{"compound": "AlB3P2As2", "space_group": "P3m1", "method": "DFT-PBEsol", "average DOS within approximately ±0.2 eV of the Fermi level [states/eV per atom]": 0.216, "GH [GPa]": 69.79, "isotropic Young's modulus in the Voigt–Reuss–Hill (VRH) scheme [GPa]": 174.5, "elastic modulus C11 [GPa]": 197.1, "elastic modulus C12 [GPa]": 53.09, "elastic modulus C13 [GPa]": 67.76}
{"compound": "HgMg₂O₃", "space_group": "I4/mmm", "method": "DFT (r2SCAN)", "formation energy from the elements [eV per atom]": -1.89}
{"compound": "ilmenite-type NiMnO₃", "method": "MGGAC", "largest on-site spin moment [μB]": 2.750, "measured": "ordered moment = 2.2 μB (for Mn, neutron diffraction)"}
{"compound": "BaLiAs", "space_group": "P6₃/mmc", "method": "rMGGAC", "remark": "doubtful", "conduction-band effective mass [mₑ]": 0.46}
{"compound": "Ga₂SbAs", "space_group": "Cm", "method": "DFT-PBEsol", "cell volume per atom [Å³/atom]": 25.5}
{"compound": "3R-Lu₂CCl₂", "method": "HSEsol+SOC", "computed band gap Eg [eV]": 1.62}
{"compound": "Bi₂CdSr₂", "space_group": "Cmc2₁", "method": "SOGGA11", "formation energy from the elements [eV per atom]": -0.83}
{"compound": "IrRuZrSc", "space_group": "F4̄3m", "method": "DFT-PBEsol", "formation energy from the elements [eV per atom]": -0.83}
{"compound": "MgTe", "space_group": "Cm", "method": "DD-r2SCANH", "computed band gap Eg [eV]": 4.04, "measured": "MgTe (phase not stated): band gap = 3.5 eV (approximate)"}
{"compound": "YAsS₂", "space_group": "Cm", "method": "DFT (r2SCAN)", "cell volume per atom [Å³/atom]": 27.6}
{"compound": "TaAs", "space_group": "I4₁md", "system": "+1.5% axial strain along [001] at fixed cross-section", "method": "SevenNet-0+D3(BJ) (machine-learned potential)", "remark": "without LO-TO splitting", "highest Γ-point phonon frequency [cm-1]": 222, "measured": "unstrained TaAs (non-centrosymmetric body-centred tetragonal, I41md): highest zone-centre phonon = 260.9 cm⁻¹ (single crystal, 300 K, polarized Raman scattering)"}
{"compound": "IrLaGe₃", "space_group": "I4mm", "method": "N12", "average DOS within approximately ±0.2 eV of the Fermi level [states/eV per atom]": 0.329}